DFT results

According to PET-OMat-S (machine-learned potential), trigonal ordered AlAs0.25Sb0.75 [P3m1] (uniaxial strain ε = +3% along [0001]) has an E_strain of 8.158 meV atom⁻¹ and a σ_uniaxial (tensile > 0) of 2.952 GPa. According to HISS, rhombohedral Ga7P5Sb2 [R3m] has a theoretical energy band gap of 0.90 eV. At the SOGGA level, orthorhombic ZrRhPdAu [Pmmm] shows a formation enthalpy of -0.75 eV atom⁻¹. According to DFT-r2SCAN, Ni3Sn4 [C2/m] (at 15 GPa) has an average volume per atom of 16.0 A^3/atom. In the lab, Ni3Sn4 (C2/m) at ambient pressure shows a volume of 17.86 Å³/atom (diffraction). According to DFT-PBEsol, tetragonal Mn3FeAl4 [P4/mmm] has an incompressibility of 161 GPa. At the DFT-PBEsol level, monoclinic Rb2SnCd2Te4 [C2/m] (remark: without LO-TO splitting) shows a maximum zone-center phonon frequency (no LO-TO splitting) of 161 cm^-1. According to PET-OMAD-S (machine-learned potential), hexagonal TiS [P-6m2] has an average volume per atom of 14.3 A^3/atom. In experiments on TiS (R-3m), the volume is 14.86 Å³/atom (diffraction). According to DFT-r2SCAN, SrPtGa2Si [I4mm] (on the lattice of SrPtAl2Si) has a mean density of states in a window of roughly ±0.2 eV centred on E_F of 0.364 states/eV per atom, a Drude plasma energy ħω_p averaged over directions of 5.418 eV, an intraband plasma energy for polarisation parallel to the basal plane of 5.536 eV, a Drude plasma frequency for light polarized along c of 5.174 eV, an orientation-averaged ρλ product of 13.34 10⁻¹⁶ Ω m² and a resistivity–mean free path product in the basal plane of 12.64 10⁻¹⁶ Ω m². According to DFT-PBEsol, tetragonal Sr3La2O5Te [P4/mmm] has a k at 193 nm of 1.409. At the DFT-r2SCAN level, δ-AuSn [P6_3/mmc] ((0001)-plane biaxial strain: -1.2%) shows a theoretical energy band gap of 0.00 eV. Measurements on unstrained AuSn (B8_1, P63/mmc) find a band gap of 0 eV (a metal, no gap). At the DFT-PBEsol level, monoclinic Li2MgGeSe2S2 [C2] (remark: doubtful) shows a m_e* of 0.71 m0. According to DFT-PBEsol, CoCrF6 [R-3] (remark: not the ground state) has a D_calc of 3.897 g cm⁻³, a mean nearest-neighbour distance of 1.871 angstrom, a cell parameter along the c axis of 13.16 angstrom and an average nearest-neighbor distance at the 6-coordinate Cr site of 1.860 angstrom.